With GGA-PBEsol, we obtain for ZrTiTaVN2 (space group Pma2) (2 + 2 superlattice) a formation enthalpy of -1.28 eV/atom.
With r²SCAN, we obtain for orthorhombic AuNi2Pd2 (space group #59) (2:2 superlattice) a density of states within about 0.4 eV of the Fermi energy of 1.005 states/eV per atom, a spin polarisation of the electronic states near the Fermi level of -71.64 % and a maximum local spin moment of 0.930 μ_B.
With HSE, we obtain for ZrSeS (space group R3m) (4 + 4 superlattice) a theoretical band gap of 0.86 eV. Measurements on ZrSeS (alloy, P-3m1) find a band gap of 1.32 eV (optical absorption).
With MS0, we obtain for rhombohedral KNbO3 (space group #160) a photon energy at which the absorption coefficient reaches 10 μm⁻¹ of 4.026 eV, a R(589 nm) of 15.43 %, a real part of the complex refractive index at 589 nm of 2.294, an absorption index k at 589 nm of 0.000, a real part of the complex refractive index at 193 nm of 0.856 and an absorption index k at 193 nm of 1.157. When KNbO3 (Amm2) is measured, the refractive index is 2.33 (at 633 nm).
Calculations on tetragonal BaGe2NiRu (space group #119) with SevenNet-0 (machine-learned potential) (remark: doubtful: it relaxed to a cell whose proportions differ from the given one's by over 8%) yield a c44 of 24.03 GPa, a Poisson's ratio (Voigt–Reuss–Hill average) of 0.333, a longitudinal sound velocity v_l (polycrystalline) of 3.556 km s⁻¹, a polycrystalline transverse sound velocity of 1.780 km s⁻¹ and an elastic-constant Debye temperature T_D of 214.8 K.
With r²SCAN, we obtain for BaLiAgGa (space group P2/m) (1 + 1 superlattice) an atomic volume of 26.4 Å^3/atom.
With HSE, we obtain for Ti2Pt3 (space group Cmcm) a formation enthalpy of -1.09 eV/atom.
Calculations on cubic FeLaO3 (space group #221) with GGA-PBEsol yield a net spin moment of 0.54 μB/atom. In the lab, FeLaO3 (orthorhombic perovskite, Pnma) shows a saturation moment per atom of 0.0088 μB (single crystal, in a saturating field, weak ferromagnetic moment of canted antiferromagnet, bulk).
Calculations on monoclinic CuPtSc3 (space group #10) (1:1 superlattice) with r²SCAN yield a Pt–neighbour distance averaged over the 8 closest atoms of 2.789 Å and a Cu–neighbour distance averaged over the 8 closest atoms of 2.801 Å.
With GGA-PBEsol, we obtain for rhombohedral CoFePd3 (space group #160) a ρ_calc of 10.81 g/cc, a mean NN distance of 2.590 Å, a cell length a of 2.679 Å, a unit-cell edge length c of 32.18 Å and a Pd–neighbour distance averaged over the 12 closest atoms of 2.676 Å.
Calculations on zircon-type CrO4Y with mTASK yield a net spin moment of 0.17 μB/atom.
Calculations on monoclinic NiTi with GGA-PBEsol yield a cell length a of 2.887 Å, a b lattice parameter of 3.975 Å, a unit-cell edge length c of 4.737 Å, a ρ_calc of 6.679 g/cc, a mean NN distance of 2.496 Å and a ∠(a, c) of the conventional cell of 102.9 °. Measurements on NiTi (P21/m) find a = 2.884, b = 4.11, c = 4.665 Å (10 K, powder neutron diffraction, on the paper's own axes) and a density of 6.45 g/cm³ (martensite).